{"formula": "Pt5Se7Te3", "sg": "Cm, #8", "xc": "rVV10", "ΔHf [eV/atom]": -0.34}
{"formula": "Rh2Au3Zn4(10-10) surface", "sg": "P-3m1, #164", "case": "film thickness 11.1 Å", "xc": "r²SCAN+SOC", "remark": "doubtful: it includes the strain energy of another functional's geometry", "surface energy [J/m²]": 1.57}
{"formula": "orthorhombic perovskite strontium hafnate", "sg": "Pnma, #62", "case": "point defect Bi_{Hf}, sublattice concentration 1/8", "xc": "r2SCAN meta-GGA", "length of lattice vector a [angstrom]": 5.835, "lattice parameter b [angstrom]": 8.210, "lattice parameter c [angstrom]": 5.793, "mean distance between the dopant and its 6 nearest neighbours [angstrom]": 2.198, "lattice volume change on a per-atom basis [%]": 1.642}
{"formula": "As4S3Te3", "case": "2D sheet", "xc": "HSE06@PBE", "remark": "doubtful", "ionization potential [eV]": 6.05}
{"formula": "Sc2TiRu3Si3", "sg": "Cm, #8", "case": "point defect Sb_{Si} (next to 3 Ru, 4 Sc and 2 Ti), sublattice concentration 1/9", "xc": "r2SCAN meta-GGA", "energy of substitution [eV]": 0.96}
{"formula": "Sc6Zn5Si(010) surface", "sg": "Cmmm, #65", "case": "film thickness 14.0 Å", "xc": "PET-OMAD-S (machine-learned potential)", "surface energy [J/m²]": 1.38}
{"formula": "Nb4SiBi2", "case": "slab model of the (100) surface, approximately 10 Å thick, indexed in the ordered unit cell, with Ta on the outermost Nb sites", "xc": "HSE03", "density of electronic states g(E) within roughly 0.2 eV on either side of the Fermi level [states/eV per atom]": 0.480}
{"formula": "Lu2Si2O7", "sg": "C2/m", "case": "Sc substituting for Lu, 10% Sc", "xc": "HSE06 hybrid DFT", "calculated largest energy gap near the Fermi level [eV]": 6.534, "calculated highest occupied to lowest unoccupied eigenvalue gap [eV]": 6.534, "lab value": "undoped Lu2Si2O7 (C2/m): optical gap = 7.15 eV (10 K, exciton peak in synchrotron VUV luminescence excitation)"}
{"formula": "Mg3Pt3In2", "sg": "P63/mcm, #193", "case": "neutral point defect B_{i}, 32-atom host supercell", "xc": "r2SCAN meta-GGA", "maximum change in position of a host atom [angstrom]": 0.721}
{"formula": "chalcopyrite ZnSnP2", "sg": "I-42d", "case": "Mg substituting for Sn, 1 in 10", "xc": "HSE06 hybrid DFT", "remark": "doubtful: it includes the strain energy of another functional's geometry", "energy of substitution [eV]": 1.41}
{"formula": "Zr3TiNb2N6", "sg": "P1, #1", "case": "neutral point defect O_{i}, 24-atom host supercell", "xc": "DFT (PBEsol)", "density of electronic states g(E) within roughly 0.4 eV on either side of the Fermi level [states/eV per atom]": 0.333}
{"formula": "TiTa2Ru4Al", "sg": "P4/mmm, #123", "xc": "PET-MAD-S 1.6 (machine-learned potential)", "bulk elastic modulus [GPa]": 182}
{"formula": "Sc3As2S", "sg": "P-3m1, #164", "xc": "r²SCAN+D3(BJ)", "ΔHf [eV/atom]": -1.87}
{"formula": "Ca3Bi2Sb", "sg": "P-31m, #162", "case": "neutral point defect Sb_{i}, pure-element reservoirs, 36-atom supercell", "xc": "PET-OMAD-S+D3(BJ) (machine-learned potential)", "defect formation enthalpy ΔHf [eV]": 0.85}
{"formula": "K5CuSb2", "sg": "R-3m, #166", "xc": "DFT (PBEsol)", "volume per atom [Å^3/atom]": 34.9}
{"formula": "Ti4Fe5Al(110) surface", "sg": "P4/mmm, #123", "case": "film thickness 8.2 Å", "xc": "r2SCAN meta-GGA", "remark": "doubtful", "surface energy [J/m²]": 2.28}
{"formula": "Hf2AsP", "sg": "R-3m, #166", "case": "point defect Zr_{Hf}, sublattice concentration 1/32", "xc": "DFT (PBEsol)", "density of electronic states g(E) within roughly 0.4 eV on either side of the Fermi level [states/eV per atom]": 0.397}
{"formula": "Mg8Sn2Se5STe4", "sg": "Pm, #6", "xc": "DFT (PBEsol)", "volume per atom [Å^3/atom]": 23.3}
{"formula": "PtCu3Al", "sg": "R3m, #160", "xc": "r²SCAN+SOC", "density of electronic states g(E) within roughly 0.4 eV on either side of the Fermi level [states/eV per atom]": 0.381}
{"formula": "KNaLi2S2", "sg": "P4mm, #99", "case": "neutral point defect V_{Li}, pure-element reservoirs, 24-atom supercell", "xc": "WC", "remark": "doubtful: it includes the strain energy of another functional's geometry", "defect formation enthalpy ΔHf [eV]": 3.23}
{"formula": "Ge5Te6", "sg": "C2/m, #12", "xc": "DFT-LDA", "remark": "doubtful: it includes the strain energy of another functional's geometry", "ΔHf [eV/atom]": -0.04}
{"formula": "TiNbWRu", "sg": "Pmmm, #47", "case": "neutral point defect Nb_{Ru}, pure-element reservoirs, 32-atom supercell", "xc": "HSE06 hybrid DFT", "remark": "doubtful: it includes the strain energy of another functional's geometry", "defect formation enthalpy ΔHf [eV]": 1.73}
{"formula": "InAlGa2P3As", "sg": "Pm, #6", "xc": "DFT (PBEsol)", "volume per atom [Å^3/atom]": 22.0}
{"formula": "CsRbBr2F2(100) surface", "sg": "I4mm, #107", "case": "film thickness 8.3 Å", "xc": "r2SCAN meta-GGA", "ionization potential [eV]": 4.78}